First-principles data

SbO(AsO4) [P212121] was studied in HSE06 hybrid DFT, where its theoretical least direct gap equals 3.99 eV, its theoretical band gap with spin-orbit coupling equals 3.97 eV and its theoretical least direct gap with spin-orbit coupling equals 4.00 eV.

Nb$_{4}$H$_{3}$S$_{8}$ [P$\bar{6}$m2, hexagonal] was studied in HSE06 hybrid DFT, where its theoretical least direct gap equals 0.74 eV.

K$_{2}$Mg$_{2}$Nb$_{4}$O$_{13}$ [C2/m, monoclinic] was studied in HSE06 hybrid DFT, where its theoretical least direct gap equals 4.71 eV and its theoretical band gap with spin-orbit coupling equals 4.48 eV.

delafossite AgFeO2 [R-3m] was studied in GW (G0W0 from r²SCAN), where its theoretical least direct gap equals 2.10 eV, its theoretical band gap with spin-orbit coupling equals 2.04 eV, its quasiparticle weight at valence top equals 0.67 and its quasiparticle weight at conduction bottom equals 0.65. Experiment gives it an optical gap of 1.82 eV (3-layer polytype, powder, diffuse reflectance).

Within HSE06 hybrid DFT, KTl2PrI6 (potassium thallium praseodymium iodide) [R3, #146] (remark: 4f levels left out) is found to have a theoretical least direct gap of 3.73 eV, a theoretical band gap with spin-orbit coupling of 3.49 eV and a theoretical least direct gap with spin-orbit coupling of 3.55 eV.

VP$_{4}$O$_{12}$ [C2/c, monoclinic] was studied in HSE06 hybrid DFT, where its theoretical least direct gap equals 2.90 eV.

Within r2SCAN meta-GGA, high-temperature Ru$_{2}$Ge$_{3}$ is found to have a theoretical least direct gap of 0.46 eV. In the lab, Ru2Ge3 (P-4c2) shows a band gap of 0.34 eV (tetragonal high-temperature phase, high-temperature phase, gap derived from resistivity, resistivity vs temperature).

Within HSE06 hybrid DFT, NaGaGe$_{2}$O$_{6}$ [C2/c, monoclinic] is found to have a theoretical least direct gap of 5.05 eV and a theoretical band gap with spin-orbit coupling of 4.80 eV.

AcMn3Ga4O12 [Im-3] was studied in HSE06 hybrid DFT, where its theoretical least direct gap equals 4.32 eV and its theoretical band gap with spin-orbit coupling equals 4.24 eV.

Within HSE06 hybrid DFT, Rb$_{2}$KInCl$_{4}$ [P2/m, monoclinic] is found to have a theoretical least direct gap of 4.28 eV and a theoretical band gap with spin-orbit coupling of 4.09 eV.

Within HSE06 hybrid DFT, K$_{2}$Os$_{3}$NbO$_{12}$ [C2, monoclinic] is found to have a theoretical least direct gap of 1.07 eV.

Fr$_{2}$PbBr$_{2}$Cl$_{2}$ [I4/mmm, tetragonal] was studied in r²SCAN+rVV10, where its theoretical least direct gap equals 2.85 eV, its theoretical band gap with spin-orbit coupling equals 1.95 eV and its theoretical least direct gap with spin-orbit coupling equals 1.95 eV.

K$_{2}$LiAsF$_{6}$ [Fm$\bar{3}$m, cubic] was studied in HSE06 hybrid DFT, where its theoretical least direct gap equals 6.30 eV, its theoretical band gap with spin-orbit coupling equals 5.85 eV and its theoretical least direct gap with spin-orbit coupling equals 6.28 eV.

Within r2SCAN meta-GGA, Ra$_{2}$La$_{2}$Cu$_{2}$Ti$_{2}$O$_{11}$ [P4/mmm, tetragonal] is found to have a theoretical least direct gap of 1.04 eV and a theoretical band gap with spin-orbit coupling of 0.39 eV.

Within HSE06 hybrid DFT, LiCeZrS$_{4}$ [Imma, orthorhombic] is found to have a theoretical least direct gap of 1.75 eV.

AgCu$_{2}$ZrCl$_{8}$ [P$\bar{1}$, triclinic] was studied in HSE06 hybrid DFT, where its theoretical least direct gap equals 1.04 eV.

Ag2PdAlF6 [P-1] was studied in HSE06 hybrid DFT, where its theoretical least direct gap equals 2.67 eV.

Within HSE06 hybrid DFT, Cu$_{2}$MgSe$_{2}$ [R$\bar{3}$m, rhombohedral] is found to have a theoretical least direct gap of 1.39 eV and a theoretical band gap with spin-orbit coupling of 1.30 eV.

Within GW (G0W0 from r²SCAN), CdGa$_{4}$P$_{4}$S [R3m, rhombohedral] is found to have a theoretical least direct gap of 2.41 eV, a quasiparticle weight at valence top of 0.77, a quasiparticle weight at conduction bottom of 0.79, a theoretical band gap with spin-orbit coupling of 2.38 eV and a theoretical least direct gap with spin-orbit coupling of 2.38 eV.

Within HSE06 hybrid DFT, LiVHP2O7 [P-1] is found to have a theoretical least direct gap of 4.00 eV.

silver aluminate [I$\bar{4}$2d, tetragonal] was studied in HSE06 hybrid DFT, where its theoretical least direct gap equals 2.64 eV and its theoretical band gap with spin-orbit coupling equals 2.28 eV. When AgAlO2 (orthorhombic β, Pna21) is measured, the band gap is 2.95 eV.

Li$_{2}$AgScBr$_{6}$ [R3, rhombohedral] was studied in r²SCAN+rVV10, where its theoretical least direct gap equals 2.90 eV.

BiCrTeO6 [P-31c] was studied in HSE06 hybrid DFT, where its theoretical least direct gap equals 3.67 eV and its theoretical band gap with spin-orbit coupling equals 3.41 eV.

RaLuSi$_{4}$N$_{7}$ [P6$_{3}$mc, hexagonal] was studied in HSE06 hybrid DFT, where its theoretical least direct gap equals 4.49 eV, its theoretical band gap with spin-orbit coupling equals 4.31 eV and its theoretical least direct gap with spin-orbit coupling equals 4.49 eV.

Within r2SCAN meta-GGA, Li$_{2}$TlPuO$_{6}$ [R3, rhombohedral] is found to have a theoretical least direct gap of 1.46 eV and a theoretical band gap with spin-orbit coupling of 1.13 eV.

Na$_{5}$V$_{2}$N$_{5}$ [C2/m, monoclinic] was studied in HSE06 hybrid DFT, where its theoretical least direct gap equals 2.89 eV and its theoretical band gap with spin-orbit coupling equals 2.54 eV.

C$_{18}$H$_{17}$Cl$_{2}$NO$_{5}$ [P1, triclinic] was studied in HSE06 hybrid DFT, where its theoretical least direct gap equals 2.44 eV and its theoretical band gap with spin-orbit coupling equals 2.44 eV.

Ag$_{2}$RuO$_{4}$ [C2/m, monoclinic] was studied in HSE06 hybrid DFT, where its theoretical least direct gap equals 0.83 eV, its theoretical band gap with spin-orbit coupling equals 0.42 eV and its theoretical least direct gap with spin-orbit coupling equals 0.84 eV.

Within HSE06 hybrid DFT, Ca$_{2}$LaPaO$_{6}$ [R3, rhombohedral] is found to have a theoretical least direct gap of 5.46 eV, a theoretical band gap with spin-orbit coupling of 5.16 eV and a theoretical least direct gap with spin-orbit coupling of 5.18 eV.

TiTe5 [Cm] was studied in r²SCAN+rVV10, where its theoretical least direct gap equals 0.48 eV and its theoretical band gap with spin-orbit coupling equals 0.00 eV.

Within HSE06 hybrid DFT, Ga$_{2}$SiSe [I$\bar{4}$2d, tetragonal] is found to have a theoretical least direct gap of 1.85 eV and a theoretical band gap with spin-orbit coupling of 1.66 eV.

HgAtF [P$\bar{1}$, triclinic] was studied in r²SCAN+rVV10, where its theoretical least direct gap equals 0.81 eV, its theoretical band gap with spin-orbit coupling equals 0.22 eV and its theoretical least direct gap with spin-orbit coupling equals 0.33 eV.